First-principles data

Q: What does r2SCAN give for tetragonal CuNi4Al5 (P4/mmm)?
A: The density is 6.017 g/cm³, the mean distance to the nearest neighbour is 2.480 Å, the lattice constant a is 2.889 Å, the lattice constant c is 14.32 Å and the mean distance from the Cu site to its 8 nearest neighbours is 2.559 Å.

Q: What does PBEsol give for tetragonal TiAgAu (I4mm)?
A: The density is 11.89 g/cm³, the mean distance to the nearest neighbour is 2.781 Å, the lattice constant a is 3.400 Å, the lattice constant c is 8.519 Å and the mean distance from the Ag site to its 14 nearest neighbours is 2.976 Å.

Q: What does r2SCAN give for trigonal LuIn2GaN4 (P3m1)?
A: The density is 7.437 g/cm³, the mean distance to the nearest neighbour is 2.085 Å, the lattice constant a is 3.487 Å, the lattice constant c is 11.24 Å and the mean distance from the Lu site to its 4 nearest neighbours is 2.162 Å.

Q: What does r2SCAN+D3(BJ) give for monoclinic W4SeS3Te4 (Cm)?
A: The density is 8.665 g/cm³, the mean distance to the nearest neighbour is 2.515 Å, the lattice constant a is 11.54 Å, the lattice constant b is 6.716 Å, the lattice constant c is 8.303 Å and the β of the conventional cell is 122.2 °.

Q: What does r2SCAN give for Zn2SnSiO6 (R3)?
A: The density is 6.334 g/cm³, the mean distance to the nearest neighbour is 1.861 Å, the lattice constant a is 5.060 Å, the lattice constant c is 13.25 Å and the mean distance from the Sn site to its 6 nearest neighbours is 2.067 Å.

Task: estimate the r2SCAN result for CaLa2SiN (P4/mmm).
Answer: density 4.953 g/cm³, mean distance to the nearest neighbour 2.656 Å, lattice constant a 5.017 Å, lattice constant c 4.795 Å and mean distance from the Si site to its 12 nearest neighbours 3.496 Å

Task: estimate the r2SCAN result for orthorhombic Au5Al3 (Cmmm).
Answer: density 13.47 g/cm³, mean distance to the nearest neighbour 2.720 Å, lattice constant a 6.829 Å, lattice constant b 8.766 Å, lattice constant c 4.391 Å and mean distance from the Au site to its first shell of neighbours 2.896 Å

Task: estimate the r2SCAN result for In2B4P3Sb3 (P3m1).
Answer: density 5.204 g/cm³, mean distance to the nearest neighbour 2.148 Å, lattice constant a 3.775 Å, lattice constant c 18.90 Å and mean distance from the B site to its 4 nearest neighbours 2.231 Å

Q: What does r2SCAN give for tetragonal YPdZnGe2 (I-4m2)?
A: The density is 7.508 g/cm³, the mean distance to the nearest neighbour is 2.605 Å, the lattice constant a is 4.086 Å, the lattice constant c is 10.76 Å and the mean distance from the Ge site to its 5 nearest neighbours is 2.502 Å.

Task: estimate the r2SCAN result for Ir2TiGa (Fm-3m).
Answer: density 14.47 g/cm³, mean distance to the nearest neighbour 2.654 Å, lattice constant a 6.130 Å and mean distance from the Ti site to its 8 nearest neighbours 2.654 Å

Task: estimate the r2SCAN result for hexagonal ScZrZn4Ga2 (P-6m2).
Answer: density 6.686 g/cm³, mean distance to the nearest neighbour 2.617 Å, lattice constant a 4.222 Å, lattice constant c 8.643 Å and mean distance from the Zn site to its 11 nearest neighbours 2.772 Å

Q: What does HSE06 give for Na2AcLuTe4 (P2/m)?
A: The density is 5.846 g/cm³, the mean distance to the nearest neighbour is 3.164 Å, the lattice constant a is 7.921 Å, the lattice constant b is 4.556 Å, the lattice constant c is 7.990 Å and the β of the conventional cell is 109.2 °.

Task: estimate the PBEsol result for cubic Li3As (Fm-3m).
Answer: density 2.832 g/cm³, mean distance to the nearest neighbour 2.632 Å, lattice constant a 6.078 Å and mean distance from As to its 8 nearest neighbours 2.632 Å
In experiments on it, a = 6.214 Å (powder X-ray diffraction). In experiments on Li3As (Na3As type, P63/mmc), the density is 2.45 g/cm³ (X-ray density).

Task: estimate the r2SCAN result for trigonal YCu3As2 (P-3m1).
Answer: density 7.330 g/cm³, mean distance to the nearest neighbour 2.550 Å, lattice constant a 4.089 Å, lattice constant c 6.716 Å and mean distance from the As site to its 3 nearest neighbours 2.460 Å

Task: estimate the r2SCAN result for trigonal ZnCdSe2 (P3m1) (4 + 4 superlattice).
Answer: density 5.418 g/cm³, mean distance to the nearest neighbour 2.529 Å, lattice constant a 4.152 Å, lattice constant c 27.57 Å, mean distance from Cd to its 4 nearest neighbours 2.620 Å and mean distance from Zn to its 4 nearest neighbours 2.499 Å

Task: estimate the r2SCAN result for triclinic Si3GeO8 (P1).
Answer: density 2.586 g/cm³, mean distance to the nearest neighbour 1.623 Å, lattice constant a 4.995 Å, lattice constant b 5.027 Å, lattice constant c 8.330 Å and mean distance from Ge to its 4 nearest neighbours 1.733 Å

Task: estimate the r2SCAN result for Cd5S2Se3 (I-4m2).
Answer: density 5.228 g/cm³, mean distance to the nearest neighbour 2.595 Å, lattice constant a 4.267 Å, lattice constant c 30.11 Å and mean distance from the Cd site to its 4 nearest neighbours 2.612 Å

Task: estimate the r2SCAN result for tetragonal Sc2AgAl (P4/mmm).
Answer: density 4.731 g/cm³, mean distance to the nearest neighbour 2.947 Å, lattice constant a 3.330 Å, lattice constant c 7.113 Å and mean distance from the Ag site to its 8 nearest neighbours 2.943 Å

Q: What does HSE06 give for monoclinic Cu2Ga2Se3S (C2)?
A: The density is 5.215 g/cm³, the mean distance to the nearest neighbour is 2.351 Å, the lattice constant a is 12.26 Å, the lattice constant b is 5.590 Å, the lattice constant c is 5.566 Å and the β of the conventional cell is 116.6 °.

Task: estimate the r2SCAN result for monoclinic MgSiP2O8 (C2/m).
Answer: density 3.364 g/cm³, mean distance to the nearest neighbour 1.581 Å, lattice constant a 7.547 Å, lattice constant b 5.045 Å, lattice constant c 6.284 Å and β of the conventional cell 91.13 °

Q: What does r2SCAN give for Au2CdSnSe4 (I-42m)?
A: The density is 7.066 g/cm³, the mean distance to the nearest neighbour is 2.605 Å, the lattice constant a is 6.053 Å, the lattice constant c is 12.07 Å and the mean distance from the Au site to its 4 nearest neighbours is 2.600 Å.

Q: What does r2SCAN give for tetragonal Ti3CoRh2 (P4/mmm) (remark: doubtful)?
A: The density is 7.901 g/cm³, the mean distance to the nearest neighbour is 2.630 Å, the lattice constant a is 2.975 Å, the lattice constant c is 9.697 Å and the mean distance from the Co site to its 8 nearest neighbours is 2.589 Å.

Task: estimate the r2SCAN result for Cd5HgS6 (P31m).
Answer: density 5.181 g/cm³, mean distance to the nearest neighbour 2.545 Å, lattice constant a 7.219 Å, lattice constant c 6.781 Å and mean distance from the S site to its 4 nearest neighbours 2.549 Å

Q: What does r2SCAN give for monoclinic Zr5ScC3 (Cm)?
A: The density is 5.703 g/cm³, the mean distance to the nearest neighbour is 2.291 Å, the lattice constant a is 5.777 Å, the lattice constant b is 10.01 Å, the lattice constant c is 5.740 Å and the β of the conventional cell is 109.6 °.

Task: estimate the r2SCAN result for cubic Zr2MoAu (Fm-3m).
Answer: density 10.35 g/cm³, mean distance to the nearest neighbour 2.915 Å, lattice constant a 6.731 Å and mean distance from the Zr site to its 8 nearest neighbours 2.915 Å

Q: What does r2SCAN give for orthorhombic Hf3MoC4 (Pmmm)?
A: The density is 11.89 g/cm³, the mean distance to the nearest neighbour is 2.263 Å, the lattice constant a is 3.222 Å, the lattice constant b is 4.555 Å, the lattice constant c is 6.467 Å and the mean distance from the Mo site to its 6 nearest neighbours is 2.260 Å.

Task: estimate the r2SCAN result for rhombohedral RbClF2 (R-3m).
Answer: density 2.551 g/cm³, mean distance to the nearest neighbour 2.110 Å, lattice constant a 4.649 Å, lattice constant c 16.58 Å and mean distance from the Rb site to its 6 nearest neighbours 2.829 Å

Q: What does r2SCAN give for cubic Cs2TiTeO6 (Fm-3m)?
A: The density is 6.569 g/cm³, the mean distance to the nearest neighbour is 2.184 Å, the lattice constant a is 8.159 Å and the mean distance from the Cs site to its 12 nearest neighbours is 2.885 Å.

Q: What does PBEsol give for rhombohedral Cd3Sn2Se2Te3 (R3m)?
A: The density is 6.977 g/cm³, the mean distance to the nearest neighbour is 2.948 Å, the lattice constant a is 4.226 Å, the lattice constant c is 51.49 Å and the mean distance from the Cd site to its 6 nearest neighbours is 2.935 Å.

Task: estimate the PBEsol result for rhombohedral Gd6TeO12 (R-3).
Answer: density 7.919 g/cm³, mean distance to the nearest neighbour 2.123 Å, lattice constant a 9.865 Å, lattice constant c 9.428 Å and mean distance from the Gd site to its 7 nearest neighbours 2.370 Å

Task: estimate the PBEsol result for tetragonal Ca4GaP (P4/mmm).
Answer: density 2.502 g/cm³, mean distance to the nearest neighbour 3.039 Å, lattice constant a 4.984 Å, lattice constant c 6.974 Å and mean distance from the P site to its 8 nearest neighbours 3.038 Å

Task: estimate the r2SCAN result for tetragonal Ti5WIn2 (I4/mmm).
Answer: density 7.656 g/cm³, mean distance to the nearest neighbour 2.799 Å, lattice constant a 4.679 Å, lattice constant c 12.94 Å and mean distance from the In site to its 14 nearest neighbours 3.088 Å